DFT results

formula, space group, method, result, experiment
KScS2, "R-3m, no. 166", r²SCAN, average volume per atom 23.0 Å³/atom, "volume = 22.76 Å³/atom (292 K, diffraction)"
K2MgSbI, "P63/mmc, no. 194", optB86b-vdW, ρ 3.11 g/cc; ΔE vs. competing phases 79 meV atom⁻¹, -
CdAs2P2, "P21/c, no. 14", HSE, computed Eg (direct) 1.01 eV, -
YCr2Si2, I4/mmm, r²SCAN, shear elastic modulus 71 GPa; Young's modulus E 172 GPa, -
Pt5Ga3, "Cmmm, no. 65", GGA-PBE, formation energy from the elements -0.55 eV per atom, -
Rb2Ac3AsS4, P63/mmc, r2SCAN+rVV10, average volume per atom 32.7 Å³/atom, -
Rb4RaAs2, P21/m, r2SCAN+rVV10, average volume per atom 40.3 Å³/atom, -
CoNiSn, "P63/mmc, no. 194", r2SCAN+rVV10, average volume per atom 13.6 Å³/atom, volume = 12.76 Å³/atom (diffraction)
Nd4ZnGa3, "Im-3m, no. 229", r²SCAN, average volume per atom 25.1 Å³/atom, -
Mg4MnTe4S, "I-4, no. 82", r2SCAN+rVV10, net magnetization 0.00 μB/atom, -
Li2AgLuCl6, "C2, no. 5", r²SCAN, ρ 3.72 g/cc; ΔE vs. competing phases 16 meV atom⁻¹; cohesive energy of the solid 3.78 eV per atom, -
Ni4Al5Si, "P3m1, no. 156", r²SCAN, net magnetization 0.00 μB/atom, -
K2Ti2O5, "Fddd, no. 70", r2SCAN+U, formation energy from the elements -2.81 eV per atom, -
KGeCl3, P212121, r2SCAN+rVV10, ρ 2.61 g/cc; ΔE vs. competing phases 15 meV atom⁻¹; cohesive energy of the solid 3.31 eV per atom, -
Ba2CdP2, Cmc21, HSE, formation energy from the elements -1.01 eV per atom, -
Cs2C7N10, "P1, no. 1", r²SCAN, formation energy from the elements -0.12 eV per atom, -